Heusler Co2MnGe
functional: DFT (PBEsol)
energy of formation: -0.28 eV/atom
lab value: formation enthalpy -127 kJ/mol (give or take 0.031, at 298 K, by direct synthesis calorimetry)